Computed values

GdLiS$_{2}$ (R$\bar{3}$m, #166) by DFT (r2SCAN) -> atomic volume 20.8 Å^3/atom
Ca$_{3}$SeC$_{3}$ (P$\bar{6}$m2, #187) by hybrid DFT (HSE06) -> atomic volume 19.0 Å^3/atom
cadmium(II) selenide (P4$_{2}$/mnm, #136) by DFT (r2SCAN) -> atomic volume 30.3 Å^3/atom [lab value: CdSe (P63mc): volume = 28.05 Å³/atom (diffraction)]
RhPSe (P2$_{1}$3, #198) by hybrid DFT (HSE06) -> atomic volume 16.1 Å^3/atom
Ag3Sn (P63/mmc) by DFT (r2SCAN) -> atomic volume 18.9 Å^3/atom [lab value: Ag3Sn (Pmmn): volume = 18.49 Å³/atom (diffraction)]
AgTi$_{2}$ (P2/m, #10) by DFT (PBEsol) -> atomic volume 16.4 Å^3/atom
Ga$_{2}$Al$_{6}$P$_{6}$BiSb (Cm, #8) by DFT (r2SCAN) -> atomic volume 22.7 Å^3/atom
Ti$_{3}$Si$_{2}$ (P4/mbm, #127) by DFT (r2SCAN) -> atomic volume 15.1 Å^3/atom
AgIrMoW (Pmm2, #25) by DFT (r2SCAN) -> atomic volume 15.5 Å^3/atom
TaHfSi (P4/nmm, #129) by PET-MAD-S 1.6 (machine-learned potential) -> atomic volume 17.6 Å^3/atom
L21 AlNi$_{2}$Sc by MACE-MPA-0 (machine-learned potential) -> atomic volume 13.9 Å^3/atom
MnSe$_{2}$O$_{5}$ (C2/c, #15) by MACE-MPA-0 (machine-learned potential) -> atomic volume 15.0 Å^3/atom [lab value: MnSe2O5 (Pbcn): volume = 14.21 Å³/atom (diffraction)]
Mg$_{6}$ZnBeS$_{8}$ (Amm2, #38) by SG4 -> atomic volume 20.8 Å^3/atom
Sr$_{2}$RbCsCl$_{6}$ (Cmmm, #65) by PET-OMat-S+D3(BJ) (machine-learned potential) -> atomic volume 34.4 Å^3/atom
Heusler InAg$_{2}$Dy by DFT (r2SCAN) -> atomic volume 21.2 Å^3/atom [lab value: volume = 20.62 Å³/atom (diffraction)]
MnMgCd$_{6}$S$_{4}$Se$_{4}$ (P2/m, #10) by PET-OMat-S (machine-learned potential) -> atomic volume 21.4 Å^3/atom